Computed values

vdW-DF-cx predicts that P substituting for Te (next to 3 Ge and 3 Sb) in Ge2SbGaTe5 (P3m1) (5% P) has an electronic DOS in a window of about ±0.4 eV centered on the Fermi energy of 0.319 states/eV per atom.
When AlF3 (R-3c) is measured, the volume is 10.90 Å³/atom (diffraction). PBEsol gives cubic AlF3 a volume per atom of 11.7 A^3/atom.
RPBE gives the (10-10) surface of PdTe2 (P-3m1) (10.6 Å film) a work function of 4.74 eV.
PBEsol gives a neutral C interstitial in hcp Ru (P63/mmc) (36-atom cell, from the pure elements) (remark: doubtful) a formation enthalpy of 1.78 eV.
r2SCAN gives a sheet of GeSSe (P3m1) (1 layer) (remark: doubtful) a conduction band minimum below the vacuum level of 5.91 eV.
WC gives the (111) face of Zn3V (Pm-3m, cubic) (slab thickness = 8.7 Å) a work function of 4.40 eV.
optB86b-vdW gives a sheet of PbSnO2 (P4/nmm) (4 layers) a calculated smallest direct gap of 1.728 eV.
rSCAN predicts that an isolated sheet of MoSeTe (R3m, rhombohedral) (layer count 2) (remark: doubtful) has a VBM depth below vacuum of 5.66 eV.
B3LYP predicts that Li3NaH4 (Pm-3m, cubic) has a calculated Eg of 5.27 eV.
r²SCANh predicts that Sn3SiGe4 (P3m1) has a calculated electronic gap between occupied and empty levels of 0.190 eV.
PBE predicts that S substituting for Cl in TiOHCl (Pmm2) (12.5% S) has an electronic DOS in a window of about ±0.4 eV centered on the Fermi energy of 0.390 states/eV per atom, a spin polarisation near the Fermi level of 23.87 %, a total magnetization of the cell of 10.61 Bohr magnetons and a largest local spin magnetic moment μ_spin of 1.129 Bohr magnetons.
PW91 predicts that the (110) face of CsCl-type AlFe (slab thickness = 10.1 Å) has a total magnetic moment per atom of 0.59 μB/atom.
r2SCAN predicts that the (010) face of Ag3Na2Cl5 (C2/m, monoclinic) (slab thickness = 5.9 Å) has a conduction band minimum below the vacuum level of 2.98 eV.
PW91 gives the (0001) surface of Pt2Sn3 (P63/mmc) (19.5 Å film) a calculated Eg of 0.00 eV.
CHGNet 0.3.0 (machine-learned potential) gives CuNi (C2/m, monoclinic) a volume per atom of 11.2 A^3/atom.
rev-vdW-DF2 gives Hf substituting for Ta (8-fold site) in Ta3Ru5B2 (P4/mbm) (1 in 12) an electronic DOS in a window of about ±0.4 eV centered on the Fermi energy of 0.234 states/eV per atom.
HSE06@PBE gives Cl substituting for F (site 4 of 4) in GaAl2F9 (Cmmm) (1 in 18) a calculated largest gap near EF of 6.176 eV and a calculated electronic gap between occupied and empty levels of 6.176 eV.
PBE predicts that the (001) surface of alpha-NaVO3 (C2/c) (5.6 Å film) has a VBM depth below vacuum of 7.30 eV.
PBEsol predicts that a (110)-oriented slab of AlNi (t ≈ 8 Å, outermost Al atoms replaced with Fe) has an average nearest-neighbor distance ⟨dNN⟩ of 2.419 Å, a distance between the outermost atomic planes of 6.094 Å and a distance from a substituent to the closest unsubstituted atom of the slab of 2.451 Å.
PBE predicts that Hf substituting for Ti (14-fold site) in Ti (Cmmm) (under +3% of biaxial strain in the (10-10) plane, 1 in 36) has a lattice constant a of 4.717 Å, a b-axis length of 7.810 Å, a unit-cell parameter c of 2.916 Å, an average distance from the dopant site to its 14 nearest neighbors of 3.049 Å and an atomic volume change ΔΩ/Ω0 of 0.464 %.
PBEsol gives Zn substituting for Cu in Cu2GaAlO4 (P-3m1) (under -3% of biaxial strain in the (0001) plane, 1 in 8) (remark: doubtful: the moment doesn't fit the electron count, so bands are partly filled on this k-mesh) a total magnetization of the cell of 0.722 Bohr magnetons and a largest local spin magnetic moment μ_spin of 0.142 Bohr magnetons.
LDA predicts that Cd2YZn5O8 (P1) (far pair) (remark: doubtful: it includes the strain energy of another functional's geometry) has a defect pairing energy (negative when pairing is favourable) of 0.915 eV.
revPBE+D3(BJ) predicts that GeSiO4 (P21/c, monoclinic) (remark: doubtful: it includes the strain energy of another functional's geometry) has a ΔEf of -2.13 eV/atom.
PBEsol gives the (010) face of Al4TaTi (Amm2, orthorhombic) (slab thickness = 7.8 Å) an electronic DOS in a window of about ±0.2 eV centered on the Fermi energy of 0.510 states/eV per atom.
Measurements on Ge2SSe (alloy, Pnma) find an ionisation energy of 5.6 eV (XPS). rVV10 gives an isolated sheet of Ge2SSe (P21/m, monoclinic) (layer count 4) a VBM depth below vacuum of 4.93 eV.
r2SCAN gives the (010) face of Ta2O5 (Cmmm, orthorhombic) (slab thickness = 19.7 Å) a VBM depth below vacuum of 5.87 eV.
revPBE predicts that Zn substituting for In (next to 1 As and 3 P) in In3P2As (P3m1) (1 in 12) (remark: doubtful: it includes the strain energy of another functional's geometry) has a substitutional energy of 0.61 eV.
HSE06@PBE predicts that Cd2ZnSSe2 (I-4m2) has a calculated Eg of 1.70 eV.
r²SCAN+rVV10 gives the (001) face of rutile-type MoO2 (slab thickness = 4.0 Å) (remark: doubtful: it includes the strain energy of another functional's geometry) a surface energy of 1.89 J m-2.
LDA gives NbTaN2 (Imm2, orthorhombic) a lattice constant a of 2.913 Å, a b-axis length of 5.693 Å, a unit-cell parameter c of 5.046 Å, a calculated density of 11.98 g/cm3, an average nearest-neighbor distance ⟨dNN⟩ of 2.201 Å and a smallest interatomic separation of 2.200 Å.
PBEsol gives the (110) face of BiNa (P4/mmm, tetragonal) (slab thickness = 9.6 Å) (remark: doubtful) a surface energy of 0.32 J m-2.
r²SCAN+rVV10 predicts that the (11-20) surface of NiAgIn3 (P3m1) (7.0 Å film) (remark: doubtful: it includes the strain energy of another functional's geometry) has a surface energy of 0.95 J m-2.